{"formula": "Al-Ta co-doped m-ZrO₂ (P21/c), 6.25 cat% Al and 6.25 cat% Ta", "case": "clamped to the polar phase's (001) plane at -2% biaxial strain, in its own lowest orientation, one quasi-random Zr28Al2Ta2O64 cell", "xc": "DFT-LDA", "remark": "not checked against measurements", "theoretical E_gap (counting any defect levels) [eV]": 3.43}
{"formula": "antipolar orthorhombic Pbca HfO₂", "case": "clamped to the polar phase's (001) plane at -3% biaxial strain, in its own lowest orientation", "xc": "GGA-PBEsol", "remark": "not checked against measurements", "theoretical E_gap [eV]": 4.30}
{"formula": "Pca2₁ HfO₂ with 6.25% Ca on cation sites, compensated by vacancies on 3.12% of O sites", "case": "(001) film at -2% biaxial strain, one quasi-random Hf30Ca2O62 cell", "xc": "HSE06 on r2SCAN+rVV10 geometries", "remark": "not checked against measurements", "theoretical E_gap (counting any defect levels) [eV]": 5.20}
{"formula": "Pca2₁ HfO₂ with 6.25% La on cation sites, compensated by vacancies on 1.56% of O sites", "case": "(111) film at -1% biaxial strain, one quasi-random Hf30La2O63 cell", "xc": "r2SCAN+rVV10", "remark": "not checked against measurements", "theoretical E_gap (counting any defect levels) [eV]": 3.97}
{"formula": "antiparallel PtS₂ homobilayer with the stacking sequence AbC AcB", "case": "under a vertical pressure of 2 GPa, sites lettered from the bottom, anions in capitals", "xc": "HSE06 on r2SCAN+rVV10 geometries", "remark": "not checked against measurements", "theoretical E_gap [eV]": 1.76}
{"formula": "Pca2₁ ZrO₂ with 12.5% La on cation sites, compensated by vacancies on 3.12% of O sites", "case": "(001) film at +2% biaxial strain, one quasi-random Zr28La4O62 cell", "xc": "GGA-PBEsol", "remark": "not checked against measurements; the polar phase is strongly distorted", "theoretical E_gap (counting any defect levels) [eV]": 3.64}
{"formula": "(Zn, Hf)-codoped w-GaN with Zn on 12.5% and Hf on 12.5% of cation sites", "case": "stress-free, one quasi-random Ga36Zn6Hf6N48 cell", "xc": "r2SCAN+rVV10", "remark": "the same calculation in HSE06 missed its lab check", "theoretical E_gap (counting any defect levels) [eV]": 1.66}
{"formula": "tetragonal (P42/nmc) Hf₀.₅Zr₀.₅O₂ doped with 25 at.% Ce (cation basis)", "case": "stress-free, one quasi-random Hf12Zr12Ce8O64 cell", "xc": "HSE06 on r2SCAN+rVV10 geometries", "remark": "not checked against measurements", "theoretical E_gap (counting any defect levels) [eV]": 3.82}
{"formula": "tetragonal (P42/nmc) Hf0.5Zr0.5O2 with Al on 12.5% of the cation sites, Ce on 6.25% of the cation sites and compensating vacancies on 3.12% of the O sites", "case": "stress-free, one quasi-random Hf13Zr13Al4Ce2O62 cell", "xc": "HSE", "remark": "not checked against measurements; the tetragonal cell is distorted, and is tetragonal only on average", "theoretical E_gap (counting any defect levels) [eV]": 4.00}
{"formula": "La-substituted Al₀.₇₅Sc₀.₂₅N in the layered hexagonal phase, kept flat, with La at 8.33% cation-site occupancy", "case": "clamped to the wurtzite phase's (0001) plane at -2% biaxial strain, one quasi-random Al32Sc12La4N48 cell", "xc": "GGA-PBEsol", "remark": "the same calculation in HSE06 missed its lab check", "theoretical E_gap (counting any defect levels) [eV]": 1.44}
{"formula": "silicon-doped ZrO₂ in the polar Pca2_1 phase, Si on 6.25% of cation sites", "case": "(111) film at +1% biaxial strain, one quasi-random Zr30Si2O64 cell, lowest unconstrained path found for polarization reversal in 32 formula units", "xc": "HSE06 on r2SCAN+rVV10 geometries", "remark": "the polar phase is strongly distorted", "theoretical E_gap (at the transition state) [eV]": 5.58}
{"formula": "polar orthorhombic Hf₀.₅Zr₀.₅O₂ whose cation sites are 6.25% Al and 3.12% Ce, with 1.56% of the O sites vacant to compensate", "case": "stress-free, one quasi-random Zr15Hf14Al2CeO63 cell, uniform polarization reversal through the tetragonal structure", "xc": "HSE06 on r2SCAN+rVV10 geometries", "remark": "the tetragonal structure is distorted", "theoretical E_gap (at the transition state) [eV]": 3.76}
{"formula": "rutile TiO₂ with 2 Ti replaced by Al and 1 oxygen vacancy in a supercell of 24 formula units", "case": "lowest arrangement found, stress-free, space group Cm", "xc": "GGA-PBEsol", "remark": "not checked against measurements", "theoretical E_gap [eV]": 1.93}
{"formula": "Pca2₁ Hf₀.₇₅Zr₀.₂₅O₂ with 12.5% La on cation sites, compensated by vacancies on 3.12% of O sites", "case": "stress-free, one quasi-random Hf21Zr7La4O62 cell", "xc": "HSE", "remark": "not checked against measurements; the polar phase is strongly distorted", "theoretical E_gap (counting any defect levels) [eV]": 5.44}
{"formula": "rutile-based superlattice of TiO₂ and GeO₂ layered parallel to the (100) plane", "case": "2 and 2 cation planes in turn, stress-free, space group Pmn21", "xc": "DD-PBE0 on r2SCAN+rVV10 geometries", "remark": "not checked against measurements", "theoretical E_gap [eV]": 3.28}
{"formula": "Pca2₁ ZrO₂ with 6.25% Y on cation sites, compensated by vacancies on 1.56% of O sites", "case": "(001) film at +2% biaxial strain, one quasi-random Zr30Y2O63 cell", "xc": "r²SCAN", "remark": "not checked against measurements", "theoretical E_gap (counting any defect levels) [eV]": 3.81}
{"formula": "HfCdO₃", "sg": "R3c, No. 161", "xc": "GGA-PBEsol", "remark": "this method missed its lab check", "theoretical E_gap [eV]": 2.46}
{"formula": "polar orthorhombic (Pca21) Hf0.5Zr0.5O2 with Al on 6.25% of the cation sites and compensating vacancies on 1.56% of the O sites", "case": "(111) film at -1% biaxial strain, one quasi-random Hf15Zr15Al2O63 cell, uniform polarization reversal through the tetragonal structure", "xc": "HSE06 on r2SCAN+rVV10 geometries", "remark": "the tetragonal structure is distorted", "theoretical E_gap (at the transition state) [eV]": 5.12}
{"formula": "Cu₄O₃", "sg": "Fddd, No. 70", "xc": "r2SCAN+rVV10//rev-vdW-DF2", "remark": "open d shells are described poorly without a U; on a k-mesh that can miss the band edges", "theoretical E_gap [eV]": 0.28, "observed": "Cu4O3 (I41/amd): band gap = 1.5 eV (film, optical absorption)"}
{"formula": "t-ZrO₂ (space group P42/nmc) co-doped with 12.5% Al and 6.25% Si on cation sites plus 3.12% compensating V_O per O site", "case": "stress-free, one quasi-random Zr26Al4Si2O62 cell", "xc": "r2SCAN+rVV10", "remark": "not checked against measurements", "theoretical E_gap (counting any defect levels) [eV]": 4.27}
{"formula": "1L-SnTe in the SnS-type phase", "case": "relaxed from a polar start", "xc": "HSE06 on r2SCAN+rVV10 geometries", "remark": "not checked against measurements", "theoretical E_gap [eV]": 1.10}
{"formula": "a parallel bilayer of SnSe2 on ZrSe2 in AbC AbC stacking", "case": "sites lettered from the bottom, anions in capitals, strained to a common lattice", "xc": "DFT-LDA", "remark": "not checked against measurements", "theoretical E_gap [eV]": 0.23}
{"formula": "(100) 180° domain wall in orthorhombic Pca21 ZrO₂", "case": "with the tetragonal pattern kept and the polar layers in register, strained across the polar axis by 0% along a and -3% along b", "xc": "HSE06 on r2SCAN+rVV10 geometries", "remark": "not checked against measurements", "theoretical E_gap (of a single domain, on the supercell's k-mesh) [eV]": 5.44, "theoretical E_gap (with the walls, on the supercell's k-mesh) [eV]": 5.43, "VBM energy measured from the VBM of a single domain [eV]": 0.05, "CBM relative to the single-domain CBM [eV]": 0.04}
{"formula": "Sc-substituted AlN in the layered hexagonal phase, kept flat, with Sc at 27.1% cation-site occupancy", "case": "clamped to the wurtzite phase's (0001) plane at +1% biaxial strain, one quasi-random Al35Sc13N48 cell", "xc": "r²SCAN", "remark": "the same calculation in HSE06 missed its lab check", "theoretical E_gap (counting any defect levels) [eV]": 2.02}